DFT results

triclinic In5Ga3O12 [No. 1], biaxial ε_∥ = +1%, (001) plane by DFT-PBE -> calculated band gap 1.02 eV
bromargyrite (silver monobromide) by PBE0@PBE -> calculated band gap 2.70 eV; vs expt.: band gap = 2.6 eV (NaCl structure, 298 K)
Ga2SiO5 [Pnma], -3% biaxial strain in the (010) plane by HSE06@PBE -> calculated band gap 5.16 eV
Fe2P-type Pd2Ge, biaxial ε_∥ = +1.5%, (10-10) plane by DFT-PBEsol -> calculated band gap 0.00 eV
orthorhombic NiIr [No. 74] by DFT-PBE -> calculated band gap 0.00 eV
beta-disodium disulfide [No. 194], ε = +1% along [0001], all other strain components zero by PBE+D3(BJ) -> calculated band gap 1.22 eV
trigonal CdHg2S3 [No. 156] by DFT-PBEsol -> calculated band gap 0.00 eV
cubic PbTiO3 [Pm-3m] by DFT-HSE06 -> calculated band gap 2.65 eV
rhombohedral germanium(II) sulfide [No. 160], under uniaxial strain of -1% in the [0001] direction by PBEsol0 (remark: doubtful: the step to a band edge, which was taken from another method's bands, may not hold here) -> calculated band gap 0.68 eV; vs expt.: unstrained GeS (orthorhombic, Pnma): band gap = 1.8 eV
orthorhombic BaSrHf2O6 [No. 65], under uniaxial strain of -0.75% in the [100] direction by HSE06@PBE -> calculated band gap 5.40 eV
tetragonal TiNb3Ru4 [No. 123], ε_biax = -3.6% in the (001) plane, all other strains zero by DFT-PBE -> calculated band gap 0.00 eV
In2Al2P3Sb [Pm] by DFT (LDA) (remark: doubtful: the gap is so narrow that the bands may be crossed or inverted) -> calculated band gap 0.06 eV
trigonal MgZn3Se4 [No. 156] by HSE06@PBE -> calculated band gap 2.29 eV
molybdenum(IV) sulfide, free-standing 2D crystal, both in-plane lattice constants changed by +2.4% by HSE06@PBE -> calculated band gap 1.66 eV
InGa2AlP4 [Cm], at 1.5 GPa by HSE06@PBE -> calculated band gap 2.18 eV
GeSc2S2Te2, free-standing 2D crystal by PW91 -> calculated band gap 0.00 eV
Na4SrS2F2 [P4/mmm] by PBE+D3(BJ) -> calculated band gap 1.77 eV
In5Ga2P4As3 [R3m], +2% biaxial strain in the (11-20) plane by DFT-PBE -> calculated band gap 0.00 eV
KNaCl2 [R-3m] by RPBE -> calculated band gap 5.02 eV
trigonal InGaN2 [No. 156] by DFT-PBEsol (remark: doubtful: the gap is so narrow that the bands may be crossed or inverted) -> calculated band gap 0.08 eV; vs expt.: In0.5Ga0.5N (alloy, wurtzite, P63mc): band gap = 1.75 eV (film, 295 K, optical absorption)
tetragonal CaFCl [No. 129] by optB88-vdW -> calculated band gap 5.80 eV
cubic perovskite CsHgF3 by DFT-PBEsol -> calculated band gap 0.50 eV
wurtzite aluminium arsenide [No. 186], +1.5% shear deformation between [0001] and [11-20] by DFT (LDA) (remark: doubtful: the k-points may have missed a band edge, or a crossing of bands) -> calculated band gap 1.62 eV; vs expt.: unstrained AlAs (F-43m): band gap = 2.16 eV (approximate)
monoclinic Zn6GaAl3O12 [No. 8] by mBJ -> calculated band gap 3.15 eV
hexagonal AlB3N4 [No. 187], at 4 gigapascals by DFT-r2SCAN -> calculated band gap 0.00 eV
trigonal WSnS3Se [No. 156], biaxial ε_∥ = -1%, (0001) plane by vdW-DF-C09 -> calculated band gap 0.00 eV
cubic SnSi7 [No. 215] by PBE0@PBE -> calculated band gap 1.28 eV
tetragonal germanium oxide, under uniaxial strain of -3.6% in the [001] direction by DFT-PBE -> calculated band gap 2.05 eV; vs expt.: unstrained GeO2 (rutile, P42/mnm): band gap = 4.68 eV (10 K, optical absorption)
monoclinic Ta3NbO10 [No. 6], +4.5% shear deformation between [100] and [001] by DFT-PBE -> calculated band gap 2.12 eV
hexagonal manganese bismuthide [No. 194], ε_biax = +2.4% in the (0001) plane, all other strains zero by DFT (LDA) -> calculated band gap 0.00 eV; vs expt.: unstrained MnBi (low-temperature phase, NiAs type, P63/mmc): band gap = 0 eV (metallic, no gap)
tetragonal Hf2Ge [No. 140], biaxial ε_∥ = +2%, (001) plane by DFT-r2SCAN -> calculated band gap 0.00 eV; vs expt.: unstrained Hf2Ge (I4/mcm): band gap = 0 eV (metallic, no gap)
hexagonal VTaSe4 [No. 187], magnetic moments reversed on every other (0001) plane by vdW-DF-cx -> calculated band gap 0.00 eV